Relaxed structures from a DFT study of Sc on C's site in SiC (F-43m)

They can include metastable forms and reference structures, such as a clean host or a free molecule. Learned potentials proposed many of the starting structures, and made any amorphous part.

A periodic cell (C35ScSi36, atomic moments summing to 0.4 μB), relaxed in r2SCAN with forces of up to 0.21 eV/Å left:
72
Lattice="0 -4.3567 8.7134 8.7134 0 4.3567 -4.3567 8.7134 0" pbc="T T T"
Si 0.171 0.18 0.18
C -1.217 3.372 1.042
Sc 1.827 1.8 1.821
Si -2.236 4.412 2.186
Si 0.055 6.491 2.192
Si 2.288 -0.429 2.295
Si -0.407 2.291 2.264
C 3.287 1.025 3.272
C 1.04 3.285 3.256
C -1.094 5.447 3.274
C 3.274 5.454 3.269
C 1.122 7.612 3.271
C 1.038 -1.211 3.371
C -1.208 1.061 3.353
Si 6.512 2.184 4.333
Si 4.347 4.363 4.349
Si -0.026 -0.009 4.357
Si 4.372 -0.037 4.353
Si 2.173 2.184 4.39
Si -0.02 4.357 4.355
Si -2.177 6.489 4.414
Si 2.224 6.564 4.367
C 3.276 -1.1 5.449
C 1.077 1.106 5.411
C 5.443 1.088 5.443
C -1.096 3.258 5.442
C 3.269 3.267 5.431
C 1.127 5.445 5.41
C 5.406 5.475 5.445
C -3.272 5.412 5.483
C 3.295 7.666 5.469
Si -0.032 -2.176 6.519
Si 2.188 0.042 6.485
Si 6.52 -0.016 6.538
Si -0.013 2.176 6.527
Si 4.362 2.185 6.529
Si -2.175 4.319 6.544
Si 2.176 4.35 6.527
Si 0.05 6.528 6.496
Si 4.313 6.53 6.546
C 1.043 -0.997 7.496
C -0.993 5.397 7.522
C 5.442 -1.101 7.617
C -1.102 1.079 7.598
C 3.271 1.102 7.605
C 1.097 3.249 7.607
C 5.427 3.277 7.629
C 3.247 5.424 7.628
C -3.255 3.296 7.672
Si 2.274 -2.072 8.301
Si 6.528 -2.186 8.698
Si -0.016 0.007 8.686
Si 4.356 0.005 8.682
Si -2.181 2.163 8.693
Si 2.191 2.182 8.704
Si 0.022 4.327 8.702
Si 4.344 4.352 8.727
Si 6.48 2.186 8.758
C 3.281 -1.096 9.736
C 5.465 -3.292 9.801
C 7.593 -1.096 9.788
C 1.112 1.063 9.78
C 5.402 1.097 9.834
C -0.989 3.139 9.763
C 3.267 3.264 9.815
Si 4.417 -2.195 10.872
Si 6.517 -0.001 10.878
Si 2.191 0.05 10.879
Si 4.361 2.212 10.931
Si 2.218 4.358 10.925
C 7.652 -3.241 12.016
C 5.42 -1.086 11.967

A periodic cell (C35ScSi36, charge +1), relaxed in r2SCAN with forces of up to 0.33 eV/Å left:
72
Lattice="0 -4.3567 8.7134 8.7134 0 4.3567 -4.3567 8.7134 0" pbc="T T T"
Si 0.002 0.134 0.043
C -1.217 3.336 1.056
Sc 1.819 1.594 1.859
Si -2.252 4.393 2.198
Si 2.148 4.371 2.17
Si 0.02 6.509 2.221
Si -0.401 2.243 2.253
Si 2.644 -0.548 2.675
C 1.023 -1.119 3.342
C 1.038 3.207 3.25
C -1.108 5.407 3.284
C 3.247 5.422 3.274
C 1.135 7.605 3.288
C -1.22 1.061 3.363
C 3.331 1.085 3.355
Si 4.381 -0.067 4.398
Si -0.044 0.01 4.386
Si 2.167 2.182 4.443
Si 6.476 2.18 4.35
Si -0.029 4.327 4.368
Si 4.333 4.359 4.37
Si -2.176 6.506 4.414
Si 2.204 6.536 4.366
C 1.063 1.098 5.45
C 1.112 5.427 5.419
C 3.261 -1.109 5.504
C 5.435 1.078 5.472
C -1.116 3.242 5.455
C 3.262 3.269 5.465
C -3.29 5.429 5.475
C 5.401 5.475 5.461
C 3.27 7.663 5.473
Si -0.051 -2.168 6.512
Si 2.168 0.027 6.521
Si -2.198 4.324 6.535
Si 2.17 4.355 6.55
Si 0.031 6.514 6.512
Si 4.324 6.556 6.549
Si 6.497 -0.02 6.562
Si -0.027 2.179 6.555
Si 4.346 2.169 6.555
C 1.02 -1.03 7.543
C -1.026 5.393 7.535
C 5.42 -1.113 7.636
C -1.124 1.096 7.632
C 3.245 1.085 7.636
C 1.082 3.255 7.627
C 5.406 3.272 7.643
C 3.247 5.449 7.635
C -3.292 3.295 7.664
Si 2.219 -2.135 8.35
Si 6.518 -2.181 8.715
Si -0.041 0.009 8.713
Si 4.328 -0.018 8.707
Si -2.213 2.191 8.724
Si 2.165 2.176 8.724
Si 0.008 4.345 8.707
Si 4.328 4.359 8.73
Si 6.452 2.179 8.769
C 5.446 -3.287 9.809
C 3.224 -1.164 9.768
C 7.577 -1.082 9.803
C 1.072 1.065 9.804
C 5.375 1.079 9.848
C -1.05 3.229 9.768
C 3.247 3.264 9.814
Si 4.419 -2.191 10.894
Si 6.503 0.008 10.903
Si 4.319 2.191 10.925
Si 2.185 4.346 10.913
C 7.59 -3.225 11.983
C 5.408 -1.078 11.986

A periodic cell (C71ScSi72, charge +1), relaxed in r2SCAN:
144
Lattice="-8.7134 -6.535 6.535 -8.7134 -6.535 -6.535 8.7134 -6.535 6.535" pbc="T T T"
C -9.774 -7.577 -5.435
Si -8.712 -8.697 -4.358
Si -6.043 -7.08 -3.866
C -9.791 -9.794 -3.27
C -7.668 -7.645 -3.204
C -5.354 -5.443 -3.174
Si -10.885 -8.713 -2.181
Si -6.513 -8.744 -2.126
Si -4.303 -6.594 -2.124
C -11.97 -9.812 -1.098
C -7.624 -9.826 -1.069
C -3.287 -9.801 -1.103
C -9.812 -7.632 -1.074
C -3.238 -5.447 -1.065
C -5.438 -7.636 -1.03
Si 0.035 -12.936 0.032
Si -10.874 -10.891 -0.005
Si -6.533 -10.909 0.007
Si -2.221 -10.885 -0.026
Si -8.711 -8.722 0.008
Si -4.357 -8.725 0.023
Si -6.527 -6.548 0.029
Si -2.16 -6.534 0.013
Si -4.333 -4.357 0.012
Si -2.151 -2.153 0.003
C -11.957 -11.993 1.086
C -7.627 -11.983 1.09
C -3.272 -11.984 1.092
C -9.801 -9.803 1.096
C -5.444 -9.822 1.095
C -1.191 -9.739 1.053
C -7.625 -7.635 1.098
C -3.279 -7.606 1.091
C 1.082 -7.637 1.083
C -5.444 -5.432 1.092
C -1.064 -5.446 1.087
C -3.245 -3.253 1.088
C 1.099 -3.251 1.1
Sc 1.859 -11.459 1.869
Si -10.862 -13.082 2.188
Si -6.536 -13.059 2.17
Si -2.211 -13.091 2.19
Si -12.972 -10.898 2.187
Si -8.708 -10.886 2.186
Si -4.363 -10.899 2.187
Si -0.38 -10.851 2.24
Si -10.879 -8.709 2.185
Si -6.53 -8.727 2.176
Si -2.227 -8.674 2.191
Si 2.16 -8.699 2.162
Si -8.71 -6.543 2.18
Si -4.358 -6.525 2.171
Si 0.001 -6.536 2.184
Si -2.149 -4.351 2.164
Si 2.174 -4.366 2.185
C -7.63 -14.138 3.243
C -3.231 -5.447 3.232
C -11.924 -14.172 3.277
C -3.283 -14.173 3.275
C -9.796 -11.973 3.274
C -5.447 -11.986 3.274
C 1.051 -9.87 3.254
C -11.964 -9.794 3.284
C -7.62 -9.795 3.28
C -3.282 -9.802 3.279
C -9.796 -7.62 3.278
C -5.44 -7.634 3.25
C -1.086 -7.634 3.267
C 3.259 -7.649 3.264
C 1.085 -5.453 3.271
C 3.267 -3.299 3.272
C -1.211 -12.011 3.362
Si -6.532 -15.207 4.303
Si -6.524 -6.554 4.323
Si -4.298 -4.349 4.294
Si -10.872 -15.261 4.359
Si -8.712 -13.066 4.356
Si -4.366 -13.075 4.365
Si -0.026 -13.069 4.39
Si -10.871 -10.892 4.378
Si -6.533 -10.89 4.361
Si -2.245 -10.888 4.418
Si -8.703 -8.693 4.376
Si -4.367 -8.712 4.361
Si -0.022 -8.731 4.366
Si 4.364 -8.713 4.364
Si -2.168 -6.534 4.351
Si 2.171 -6.541 4.357
Si 0.004 -4.358 4.358
Si 4.351 -4.378 4.354
Si 2.185 -10.899 4.458
C -7.661 -16.274 5.344
C -5.355 -5.473 5.328
C -9.808 -18.478 5.441
C -9.797 -14.161 5.449
C -5.453 -14.171 5.447
C -7.62 -11.981 5.448
C -3.257 -7.629 5.436
C 1.086 -7.64 5.437
C 5.454 -7.619 5.448
C 3.266 -5.462 5.447
C -1.087 -5.447 5.442
C -3.308 -11.991 5.481
C 1.083 -11.995 5.471
C -9.785 -9.789 5.457
C -5.453 -9.796 5.454
C -1.1 -9.815 5.458
C 3.28 -9.793 5.463
C -7.611 -7.577 5.472
Si -6.475 -17.382 6.16
Si -4.352 -15.265 6.514
Si -8.725 -15.244 6.525
Si -6.537 -13.072 6.531
Si -2.193 -13.08 6.545
Si -8.697 -10.884 6.54
Si -6.537 -8.699 6.536
Si -2.18 -8.716 6.541
Si 2.174 -8.709 6.545
Si -4.325 -6.533 6.512
Si 0 -6.536 6.53
Si 4.355 -6.539 6.536
Si -4.38 -10.894 6.554
Si -0.012 -10.898 6.552
C -5.462 -16.405 7.588
C -3.283 -14.179 7.631
C -5.462 -11.99 7.632
C -1.091 -11.999 7.628
C -3.255 -9.827 7.624
C 1.084 -9.803 7.625
C -5.382 -7.648 7.58
C -1.086 -7.625 7.615
C 3.267 -7.623 7.623
Si -4.365 -13.076 8.713
Si -2.179 -10.911 8.708
Si 2.178 -10.887 8.709
Si -4.309 -8.746 8.739
Si -0.006 -8.71 8.705
Si 4.358 -8.714 8.704
C -3.268 -11.995 9.802
C 1.092 -11.983 9.797
C -1.097 -9.808 9.78
C 3.274 -9.799 9.789
Si -0.023 -10.888 10.848
Si -2.172 -13.066 10.896

A periodic cell (C35ScSi36, charge +3), relaxed in r2SCAN with forces of up to 0.14 eV/Å left:
72
Lattice="0 -4.3567 8.7134 8.7134 0 4.3567 -4.3567 8.7134 0" pbc="T T T"
Si -0.014 0.1 0.038
C -1.215 3.344 1.064
Sc 1.837 1.658 1.861
Si -2.264 4.398 2.193
Si 0.066 6.464 2.203
Si -0.416 2.245 2.258
Si 2.584 -0.559 2.626
C 1.046 3.209 3.237
C 1.038 -1.121 3.326
C 3.321 1.03 3.34
C -1.111 5.441 3.281
C 3.245 5.432 3.274
C 1.099 7.607 3.284
C -1.216 1.057 3.363
Si -0.046 0.013 4.401
Si 4.432 -0.037 4.449
Si 6.486 2.188 4.352
Si -0.028 4.337 4.376
Si 4.327 4.355 4.366
Si 2.193 6.53 4.374
Si 2.165 2.17 4.457
Si -2.192 6.461 4.462
C 1.109 5.421 5.417
C 3.263 -1.104 5.474
C 1.055 1.102 5.451
C 5.45 1.099 5.487
C -1.117 3.251 5.453
C 3.259 3.262 5.462
C -3.311 5.42 5.487
C 5.393 5.468 5.454
C 3.263 7.658 5.474
Si -0.06 -2.17 6.524
Si 2.164 0.041 6.514
Si -2.2 4.321 6.542
Si 2.166 4.351 6.548
Si 0.04 6.506 6.512
Si 4.312 6.532 6.538
Si 6.5 -0.025 6.569
Si -0.034 2.183 6.556
Si 4.345 2.18 6.563
C 1.022 -1.022 7.536
C -1.029 5.391 7.545
C 5.418 -1.113 7.635
C -1.128 1.095 7.631
C 3.249 1.084 7.632
C 1.076 3.255 7.629
C 5.413 3.276 7.647
C 3.245 5.444 7.633
C -3.289 3.298 7.669
Si 2.265 -2.076 8.329
Si 6.522 -2.182 8.711
Si -0.045 0.009 8.702
Si 4.341 -0.005 8.705
Si -2.225 2.169 8.72
Si 2.173 2.182 8.713
Si 0.021 4.351 8.711
Si 4.317 4.351 8.729
Si 6.452 2.18 8.774
C 5.452 -3.288 9.804
C 3.231 -1.152 9.775
C 7.58 -1.086 9.805
C 1.084 1.059 9.783
C 5.378 1.08 9.847
C -1.065 3.227 9.796
C 3.244 3.261 9.822
Si 4.439 -2.203 10.892
Si 2.162 0.032 10.881
Si 6.499 0.007 10.899
Si 4.325 2.19 10.921
Si 2.182 4.352 10.907
C 7.589 -3.236 11.993
C 5.406 -1.085 11.987

A periodic cell (C71ScSi72, charge +3), relaxed in r2SCAN with forces of up to 0.16 eV/Å left:
144
Lattice="-8.7134 -6.535 6.535 -8.7134 -6.535 -6.535 8.7134 -6.535 6.535" pbc="T T T"
C -9.77 -7.574 -5.424
Si -6.1 -7.088 -3.915
C -9.792 -9.793 -3.266
C -5.447 -9.796 -3.26
C -7.644 -7.643 -3.217
C -5.373 -5.498 -3.186
Si -10.89 -8.711 -2.179
Si -6.521 -8.785 -2.075
Si -4.257 -6.564 -2.074
C -11.97 -9.81 -1.093
C -7.641 -9.827 -1.058
C -3.283 -9.799 -1.097
C -9.809 -7.63 -1.075
C -5.437 -7.628 -1.062
C -3.228 -5.425 -1.051
Si -8.712 -13.068 -0.001
Si 0.032 -12.95 0.028
Si -10.868 -10.885 -0.007
Si -6.53 -10.911 0.018
Si -2.217 -10.888 -0.017
Si -8.721 -8.713 0.021
Si -4.349 -8.727 0.025
Si -6.534 -6.538 0.036
Si -2.153 -6.535 0.024
Si -4.336 -4.344 0.029
Si -2.152 -2.151 0.006
C -5.445 -14.155 1.088
C -11.951 -11.991 1.084
C -7.628 -11.979 1.091
C -3.271 -11.981 1.094
C -9.802 -9.801 1.102
C -5.444 -9.813 1.094
C -1.188 -9.736 1.059
C -7.623 -7.631 1.099
C -3.281 -7.603 1.089
C 1.082 -7.63 1.085
C -5.442 -5.433 1.095
C -1.065 -5.441 1.09
C 1.095 -3.257 1.1
C -3.243 -3.247 1.093
Sc 1.87 -11.387 1.873
Si -8.713 -15.241 2.174
Si -10.859 -13.071 2.184
Si -6.534 -13.057 2.172
Si -2.215 -13.089 2.192
Si -12.955 -10.905 2.185
Si -8.706 -10.885 2.189
Si -4.361 -10.896 2.189
Si -10.878 -8.705 2.188
Si -6.531 -8.723 2.181
Si -2.229 -8.672 2.196
Si 2.163 -8.672 2.169
Si -8.711 -6.539 2.185
Si -4.357 -6.524 2.176
Si 0.001 -6.531 2.185
Si 2.167 -4.363 2.182
Si -2.154 -4.349 2.166
Si -0.007 -2.182 2.167
Si -0.386 -10.839 2.255
C -7.628 -14.135 3.245
C -3.231 -5.446 3.236
C -11.958 -14.163 3.282
C -3.283 -14.17 3.278
C -9.797 -11.974 3.277
C -5.447 -11.981 3.274
C 1.062 -9.861 3.259
C -11.965 -9.799 3.287
C -7.621 -9.792 3.281
C -3.279 -9.8 3.283
C -9.797 -7.616 3.281
C -5.439 -7.633 3.253
C -1.086 -7.629 3.268
C 3.263 -7.644 3.271
C 1.091 -5.448 3.275
C -1.202 -12.015 3.365
Si -6.53 -15.203 4.304
Si -6.525 -6.555 4.32
Si -4.296 -4.346 4.294
Si -10.873 -15.263 4.37
Si -8.705 -13.064 4.357
Si -4.367 -13.072 4.363
Si -0.026 -13.058 4.408
Si -10.858 -10.88 4.377
Si -6.535 -10.889 4.358
Si -2.244 -10.887 4.421
Si -8.701 -8.691 4.375
Si -4.368 -8.71 4.361
Si -0.025 -8.718 4.373
Si 4.366 -8.711 4.369
Si -2.17 -6.53 4.352
Si 2.172 -6.54 4.363
Si -0.006 -4.363 4.356
Si 4.36 -4.372 4.366
Si 2.178 -10.903 4.476
C -7.659 -16.273 5.346
C -5.354 -5.479 5.329
C -9.805 -18.477 5.445
C -9.798 -14.156 5.447
C -7.619 -11.978 5.449
C -3.262 -7.626 5.443
C 1.086 -7.638 5.442
C 3.264 -5.453 5.445
C -1.086 -5.447 5.444
C -5.454 -14.166 5.45
C -3.305 -11.991 5.482
C 1.08 -11.992 5.481
C -9.783 -9.783 5.461
C -5.453 -9.795 5.457
C -1.097 -9.813 5.459
C 3.282 -9.798 5.463
C -7.603 -7.579 5.477
C 5.455 -7.618 5.45
Si -6.475 -17.387 6.149
Si -4.348 -15.254 6.512
Si -8.722 -15.241 6.527
Si -6.538 -13.067 6.532
Si -2.195 -13.077 6.548
Si -8.699 -10.888 6.536
Si -4.385 -10.9 6.545
Si -6.551 -8.719 6.531
Si -2.171 -8.707 6.534
Si 2.175 -8.706 6.55
Si -4.315 -6.52 6.512
Si 4.357 -6.537 6.537
Si -0.015 -10.891 6.563
C -5.467 -16.402 7.6
C -3.282 -14.178 7.635
C -5.459 -11.985 7.64
C -1.096 -11.995 7.632
C -3.252 -9.826 7.609
C 1.085 -9.8 7.628
C -5.406 -7.638 7.607
C -1.087 -7.624 7.622
Si -4.362 -13.075 8.717
Si -2.175 -10.91 8.716
Si 2.177 -10.886 8.714
Si -4.264 -8.785 8.736
Si 4.357 -8.71 8.708
C -3.272 -11.987 9.805
C 1.091 -11.98 9.8
C -1.102 -9.799 9.783
C 3.274 -9.799 9.792
Si -2.172 -13.065 10.9
Si -0.023 -10.886 10.85

A periodic cell (C35ScSi36, charge +4, atomic moments summing to 0.7 μB), relaxed in r2SCAN with forces of up to 0.16 eV/Å left:
72
Lattice="0 -4.3567 8.7134 8.7134 0 4.3567 -4.3567 8.7134 0" pbc="T T T"
C -1.204 3.339 1.063
Sc 1.845 1.667 1.871
Si -2.268 4.403 2.195
Si 0.068 6.464 2.205
Si -0.429 2.314 2.313
Si 2.566 -0.564 2.605
C 1.048 3.213 3.24
C 1.039 -1.124 3.323
C 3.303 1.026 3.329
C -1.196 1.054 3.345
C -1.111 5.444 3.28
C 3.247 5.429 3.276
C 1.097 7.608 3.284
Si -0.04 0.008 4.404
Si 4.43 -0.04 4.447
Si 8.68 0.055 4.37
Si 6.488 2.18 4.351
Si -0.034 4.349 4.389
Si 4.329 4.351 4.366
Si 2.188 6.526 4.373
Si 2.163 2.169 4.471
Si -2.192 6.459 4.463
C 1.105 5.42 5.425
C 3.259 -1.103 5.471
C 1.051 1.099 5.457
C 5.447 1.098 5.482
C -1.118 3.252 5.454
C 3.258 3.262 5.463
C -3.312 5.419 5.483
C 5.394 5.465 5.45
C 3.26 7.649 5.476
Si -0.06 -2.177 6.519
Si 2.166 0.045 6.511
Si -2.207 4.322 6.538
Si 0.042 6.514 6.509
Si 4.312 6.524 6.537
Si 6.499 -0.024 6.56
Si -0.036 2.183 6.561
Si 4.345 2.178 6.561
Si 2.167 4.349 6.553
C 1.023 -1.031 7.547
C 5.419 -1.11 7.636
C -1.128 1.092 7.631
C 3.247 1.084 7.632
C 1.073 3.257 7.631
C 5.416 3.273 7.644
C -1.049 5.395 7.559
C 3.245 5.441 7.632
C -3.285 3.289 7.662
Si 2.295 -2.035 8.315
Si 6.526 -2.184 8.71
Si -0.043 0.017 8.703
Si 4.349 0.005 8.701
Si -2.224 2.162 8.717
Si 2.172 2.185 8.713
Si 4.316 4.349 8.727
Si 0.024 4.35 8.715
Si 6.452 2.182 8.775
C 5.454 -3.288 9.803
C 3.221 -1.154 9.784
C 7.583 -1.087 9.804
C 1.083 1.063 9.784
C 5.385 1.075 9.843
C -1.07 3.227 9.792
C 3.246 3.258 9.821
Si 4.452 -2.205 10.894
Si 2.161 0.043 10.885
Si 6.505 0.003 10.899
Si 4.324 2.184 10.913
Si 2.183 4.348 10.904
C 7.591 -3.242 11.992
C 5.413 -1.086 11.989

A periodic cell (C71ScSi72, charge +4, atomic moments summing to 0.7 μB), relaxed in r2SCAN:
144
Lattice="-8.7134 -6.535 6.535 -8.7134 -6.535 -6.535 8.7134 -6.535 6.535" pbc="T T T"
C -9.782 -7.587 -5.423
Si -6.103 -7.105 -3.919
C -9.796 -9.795 -3.267
C -5.447 -9.795 -3.261
C -7.649 -7.645 -3.222
C -5.382 -5.499 -3.2
Si -10.887 -8.708 -2.182
Si -6.519 -8.789 -2.075
Si -4.257 -6.568 -2.076
C -11.97 -9.807 -1.092
C -7.642 -9.825 -1.06
C -3.282 -9.799 -1.096
C -9.808 -7.627 -1.078
C -5.438 -7.627 -1.064
C -3.232 -5.425 -1.055
Si -8.713 -13.066 0.001
Si -0.006 -13.006 -0.001
Si -10.864 -10.883 -0.008
Si -6.531 -10.909 0.018
Si -2.221 -10.894 -0.019
Si -8.72 -8.711 0.019
Si -4.351 -8.728 0.024
Si -0.011 -8.689 -0.009
Si -6.534 -6.54 0.038
Si -2.156 -6.532 0.022
Si -4.34 -4.348 0.028
Si -2.165 -2.162 0
C -5.447 -14.155 1.089
C -11.949 -11.99 1.083
C -7.628 -11.979 1.09
C -3.273 -11.981 1.093
C -9.801 -9.8 1.099
C -5.446 -9.811 1.094
C -1.179 -9.739 1.053
C -7.624 -7.63 1.099
C -3.283 -7.603 1.088
C 1.08 -7.623 1.084
C -5.445 -5.434 1.095
C -1.072 -5.44 1.092
C -3.25 -3.251 1.094
C 1.094 -3.259 1.098
Sc 1.88 -11.401 1.874
Si -8.715 -15.243 2.175
Si -10.857 -13.072 2.185
Si -6.535 -13.056 2.171
Si -2.219 -13.088 2.184
Si -12.94 -10.905 2.185
Si -8.706 -10.885 2.186
Si -4.365 -10.895 2.187
Si -10.875 -8.705 2.185
Si -6.533 -8.722 2.181
Si -2.236 -8.663 2.197
Si 2.165 -8.655 2.167
Si -8.712 -6.539 2.183
Si -4.363 -6.524 2.178
Si -0.001 -6.524 2.186
Si 2.169 -4.362 2.179
Si -2.16 -4.349 2.168
Si -0.009 -2.189 2.167
Si -0.397 -10.765 2.3
C -7.632 -14.135 3.245
C 1.067 -9.862 3.244
C -3.24 -5.448 3.243
C -11.959 -14.163 3.279
C -3.281 -14.167 3.276
C -9.797 -11.974 3.276
C -5.448 -11.981 3.272
C -1.177 -12.014 3.338
C -11.966 -9.796 3.285
C -7.621 -9.794 3.279
C -3.278 -9.799 3.28
C -9.798 -7.617 3.28
C -5.442 -7.629 3.258
C -1.087 -7.627 3.267
C 3.264 -7.64 3.27
C 1.091 -5.444 3.273
Si -6.529 -15.192 4.297
Si -6.535 -6.553 4.321
Si -4.297 -4.34 4.296
Si -10.874 -15.263 4.37
Si -8.707 -13.061 4.357
Si -4.365 -13.068 4.358
Si -0.019 -13.061 4.408
Si -10.86 -10.883 4.375
Si -6.536 -10.89 4.357
Si -2.242 -10.88 4.418
Si -8.707 -8.7 4.367
Si -4.37 -8.709 4.362
Si -0.028 -8.702 4.383
Si 4.363 -8.71 4.366
Si -2.172 -6.528 4.357
Si 2.172 -6.534 4.361
Si -0.005 -4.362 4.355
Si 4.359 -4.372 4.367
Si 2.181 -10.906 4.487
C -9.81 -18.484 5.442
C -7.665 -16.274 5.358
C -9.802 -14.153 5.446
C -5.453 -14.163 5.449
C -7.621 -11.977 5.448
C -3.263 -7.625 5.443
C 1.09 -7.634 5.442
C 5.45 -7.62 5.449
C -5.379 -5.476 5.36
C 3.263 -5.452 5.445
C -1.085 -5.446 5.443
C -3.296 -11.99 5.473
C 1.08 -11.992 5.481
C -9.787 -9.786 5.459
C -5.452 -9.797 5.454
C -1.094 -9.811 5.455
C 3.279 -9.796 5.462
C -7.604 -7.587 5.471
Si -6.408 -17.288 6.135
Si -4.332 -15.234 6.507
Si -6.537 -13.06 6.53
Si -2.189 -13.073 6.546
Si -8.703 -10.889 6.536
Si -4.38 -10.898 6.541
Si -6.55 -8.726 6.529
Si -2.171 -8.705 6.536
Si -4.31 -6.524 6.52
Si 4.353 -6.537 6.536
Si -0.015 -10.89 6.564
Si 2.173 -8.705 6.552
C -5.468 -16.394 7.604
C -3.277 -14.172 7.636
C -5.455 -11.983 7.635
C -1.095 -11.993 7.631
C -3.25 -9.826 7.607
C 1.084 -9.8 7.628
C -5.406 -7.642 7.603
C -1.086 -7.624 7.622
Si -4.361 -13.07 8.714
Si -2.175 -10.91 8.716
Si 2.174 -10.886 8.713
Si -4.261 -8.789 8.737
Si 4.357 -8.707 8.707
C -3.274 -11.985 9.804
C 1.09 -11.979 9.8
C -1.101 -9.8 9.788
C 3.27 -9.798 9.795
Si -2.18 -13.069 10.894
Si -0.024 -10.892 10.85

A periodic cell (C35ScSi36, charge +1, net moment 2 μB), relaxed in HSE06 with forces of up to 0.22 eV/Å left:
72
Lattice="0 -4.3567 8.7134 8.7134 0 4.3567 -4.3567 8.7134 0" pbc="T T T"
Si 0.062 0.124 0.091
C -1.204 3.36 1.042
Sc 1.81 1.643 1.766
Si -2.24 4.411 2.179
Si 0.066 6.484 2.183
Si -0.384 2.298 2.275
Si 2.536 -0.517 2.549
C 1.056 3.247 3.221
C 1.035 -1.157 3.347
C -1.198 1.067 3.347
C 3.31 1.053 3.296
C -1.096 5.446 3.266
C 3.263 5.44 3.258
C 1.117 7.615 3.268
Si 6.506 2.186 4.335
Si -0.013 4.344 4.347
Si 4.345 4.366 4.347
Si -0.029 0.011 4.372
Si 4.402 -0.029 4.387
Si 2.171 2.188 4.389
Si -2.184 6.481 4.429
Si 2.211 6.546 4.354
C 1.074 1.116 5.415
C -1.101 3.262 5.438
C 3.27 3.269 5.431
C 1.12 5.434 5.398
C 5.407 5.48 5.442
C 3.272 -1.097 5.459
C 5.454 1.095 5.457
C -3.284 5.417 5.482
C 3.272 7.654 5.453
Si -0.035 -2.173 6.519
Si 6.52 -0.014 6.542
Si 2.18 0.052 6.488
Si -0.016 2.188 6.531
Si 4.359 2.186 6.532
Si -2.186 4.325 6.544
Si 2.177 4.355 6.523
Si 0.052 6.519 6.493
Si 4.319 6.545 6.531
C 1.034 -1 7.512
C -1.005 5.399 7.534
C 5.439 -1.103 7.615
C -1.11 1.097 7.607
C 3.268 1.1 7.61
C 1.094 3.258 7.608
C 5.427 3.282 7.625
C 3.255 5.44 7.619
C -3.28 3.289 7.655
Si 2.349 -1.989 8.298
Si 6.532 -2.178 8.697
Si -0.024 0.019 8.688
Si 4.357 0.002 8.688
Si -2.2 2.18 8.7
Si 2.188 2.185 8.7
Si 0.029 4.347 8.698
Si 4.338 4.356 8.717
Si 6.472 2.188 8.757
C 5.464 -3.284 9.794
C 3.267 -1.114 9.753
C 7.595 -1.087 9.792
C 1.107 1.062 9.773
C 5.398 1.094 9.827
C -1.017 3.196 9.763
C 3.261 3.267 9.806
Si 4.422 -2.191 10.87
Si 2.182 0.026 10.868
Si 6.514 0.008 10.88
Si 4.346 2.2 10.914
Si 2.204 4.358 10.907
C 7.623 -3.242 11.994
C 5.419 -1.081 11.969

A periodic cell (C35ScSi36, charge +2, net moment 3 μB), relaxed in HSE06 with forces of up to 0.11 eV/Å left:
72
Lattice="0 -4.3567 8.7134 8.7134 0 4.3567 -4.3567 8.7134 0" pbc="T T T"
Si 0.043 0.071 0.088
C -1.203 3.341 1.065
Sc 1.748 1.672 1.766
Si -2.261 4.409 2.2
Si 0.051 6.474 2.202
Si -0.43 2.389 2.392
Si 2.457 -0.49 2.498
C 3.266 1.04 3.294
C 1.046 3.257 3.261
C -1.111 5.441 3.287
C 3.25 5.431 3.281
C 1.094 7.607 3.286
C 1.025 -1.177 3.365
C -1.193 1.055 3.351
Si -0.037 -0.009 4.395
Si 4.379 -0.034 4.398
Si 2.155 2.176 4.418
Si 6.496 2.166 4.354
Si -0.031 4.355 4.387
Si 4.331 4.351 4.366
Si -2.201 6.469 4.448
Si 2.191 6.535 4.374
C 1.055 1.101 5.44
C 1.104 5.427 5.43
C 3.255 -1.104 5.472
C 5.434 1.084 5.469
C -1.115 3.253 5.46
C 3.255 3.257 5.452
C -3.298 5.405 5.498
C 5.393 5.465 5.457
C 3.254 7.634 5.475
Si -0.049 -2.194 6.537
Si 2.167 0.048 6.503
Si 4.346 2.175 6.55
Si 2.163 4.341 6.548
Si 0.044 6.519 6.507
Si 4.302 6.524 6.55
Si 6.505 -0.021 6.55
Si -0.032 2.175 6.554
Si -2.207 4.315 6.56
C 1.029 -1.026 7.548
C 5.427 -1.107 7.636
C -1.121 1.078 7.626
C 3.252 1.089 7.63
C 1.077 3.247 7.629
C 5.417 3.268 7.644
C -1.035 5.393 7.567
C 3.24 5.425 7.639
C -3.285 3.265 7.664
Si 2.382 -1.958 8.3
Si 6.52 -2.192 8.717
Si -0.031 0.013 8.712
Si 4.354 0.007 8.707
Si -2.211 2.158 8.715
Si 2.173 2.176 8.721
Si 0.017 4.335 8.723
Si 4.324 4.344 8.738
Si 6.457 2.178 8.783
C 5.448 -3.295 9.812
C 3.25 -1.117 9.781
C 7.587 -1.102 9.811
C 1.092 1.056 9.795
C 5.392 1.078 9.846
C -1.032 3.176 9.781
C 3.248 3.254 9.825
Si 4.409 -2.205 10.889
Si 2.17 0.033 10.892
Si 6.506 -0.011 10.901
Si 4.333 2.184 10.928
Si 2.188 4.345 10.923
C 7.61 -3.262 12.012
C 5.409 -1.097 11.99
